formula  space group  system  method  remark  result  experiment
praseodymium magnesium silicide (Pr2MgSi2)  No. 127  -  DFT (r2SCAN)  -  mean energy of a set of vacancies 2.15 eV  -
Ag3SiSe4  I-42m  -  r2SCAN+rVV10  -  formation energy -0.2 eV/atom  -
chalcopyrite CuTe2Tl  -  -  r2SCAN+rVV10  -  volume 31 Å³/atom  -
Ti4CrBi2  I4/mcm  -  DFT (r2SCAN)  -  formation energy -0.2 eV/atom  -
magnesium manganese niobium oxide (Mg2MnNb2O8)  No. 15  (201) surface plane  DFT (r2SCAN)  -  surface energy 1.1 J/m2  -
ordered Mg0.2Hg0.8Se  No. 119  hydrogen interstitial (H_i)  the study of a defect (r2SCAN+rVV10, against HSE06's band edges)  -  defect's formation energy in mid-gap, under the growth that favours it 0.77 eV  -
TaVO5  P4/n  -  DFT (r2SCAN)  -  net magnetic moment 0.0 μB/atom  -
strontium copper arsenide (SrCu4As2)  No. 166  -  DFT (r2SCAN)  -  formation energy -0.4 eV/atom  -
AsHgLiO4  No. 82  -  DFT (r2SCAN)  -  volume 15 Å³/atom  -
zirconium tantalum carbide (ZrTaC2)  No. 141  -  r2SCAN+rVV10  -  volume 12 Å³/atom  -
Ni5Be3  P4/mmm  -  DFT (r2SCAN)  -  density 7.32 g/cm³; energy above competing phases 20 meV/atom; cohesive energy 4.66 eV/atom; states at Fermi level 0.46 per eV per atom  -
F48Ge7MoPb8  No. 2  -  PBE0  -  volume 16 Å³/atom  -
palmierite-type Ba3Nb2O8  R-3m  (10-11) surface  DFT (r2SCAN)  -  surface energy 0.6 J/m2  -
Li-Ba-Bi compound Li2BaBi2  No. 139  -  DFT (r2SCAN)  -  bulk modulus 29 GPa  -
AsBi3Se3  No. 11  start: r²SCAN  G₀W₀@r2SCAN  -  least direct gap by G0W0 from r2SCAN 0.91 eV; excess of the least direct gap over the band gap by G0W0 from r2SCAN 0.00 eV  -
Co-Hf-Ga compound Co2HfGa  No. 225  (110) surface plane  DFT (r2SCAN)  -  adsorption energy of O by r2SCAN -2.28 eV; adsorption energy of C by r2SCAN 1.11 eV; adsorption energy of C less that of O by r2SCAN 3.395 eV  -
luzonite-type In0.25Ga0.75N  -  -  DFT (r2SCAN)  -  electronic permittivity by r2SCAN 6.15  -
zirconium palladium antimonide (Zr2PdSb3)  No. 115  (001) surface plane  DFT (LDA)  -  surface energy 1.0 J/m2  -
Cu2GeSTe3Zn  No. 1  -  DFT (r2SCAN)  -  bulk modulus 59 GPa  -
La4Zn3O9  P21/c  -  DFT (r2SCAN)  -  shear modulus 38 GPa; Young's modulus 101 GPa  -
Ga2Te5 (digallium pentatelluride)  No. 87  -  hybrid DFT (HSE06)  -  calculated least direct gap 1.55 eV; calculated band gap with spin-orbit coupling 1.44 eV  Ga2Te5 (I4/m): smallest direct gap 1.36 eV (film, optical absorption corrected for scattering)
(101) Ga3LuN20O56 surface  No. 82  -  r2SCAN+rVV10  may be polar  surface energy 0.3 J/m2  -
TiTa4Nb4  I4/mmm  (301) surface  r2SCAN+rVV10  -  surface energy 2.6 J/m2  -
half-Heusler LiGaSn  F-43m  (111) surface  r2SCAN+rVV10  -  surface energy 0.9 J/m2  -
zirconium nickel germanide (Zr3NiGe3)  No. 12  ion: O, by: interstitial, directions: 1  r2SCAN (on a learned potential's structures, which DFT didn't relax again where its forces were small, with any size correction from that potential's own relaxations)  -  migration barrier for interstitial O along the easiest path 2.41 eV  -
1T-vanadium ditelluride  No. 164  -  vdW-DF-cx  -  volume 24 Å³/atom  VTe2 (C2/m): volume 24.47 Å³/atom (diffraction)
La2O2(CO3)  Ama2  -  DFT (r2SCAN)  -  shear modulus 44 GPa; Young's modulus 118 GPa  -
GeIn2MgN4  No. 121  silver interstitial (Ag_i)  DFT (r2SCAN)  with one Mg atom pushed out of its site, may include the filling of a band  binding energy of one added Ag atom -4.20 eV  -
erbium molybdenum fluoride (ErMoF6)  No. 225  -  r2SCAN+U  4f levels left out  calculated band gap 4.9 eV  -
(111) ordered Ge0.0625Si0.9375F4 surface  No. 215  -  DFT (r2SCAN)  -  surface energy 0.1 J/m2  -
LiRh2Sb  Fm-3m  -  r2SCAN+rVV10  -  calculated band gap 0.0 eV  -
AgInW2O8  P2/c  -  r2SCAN+rVV10  -  formation energy -2.0 eV/atom  -